Computed values

Within DFT-r2SCAN, NiAg2CuIn2 in P3m1 is found to have a lattice constant a of 4.510 Å, a c-axis length of 5.618 Å, a ρ_calc of 9.525 g cm⁻³, an average distance from each atom to its closest neighbor of 2.689 Å, a smallest first-neighbour distance of silver of 2.684 Å and a distance from silver to the furthest atom in its first coordination sphere of 3.354 Å.
Within DFT-HSE06, PbWO4 in C2/c (at the lattice parameters of CeWO4) is found to have a calculated smallest direct gap of 2.504 eV. When unstrained PbWO4 (I41/a) is measured, the band gap is 4.7 eV (thermoluminescence and photocurrent).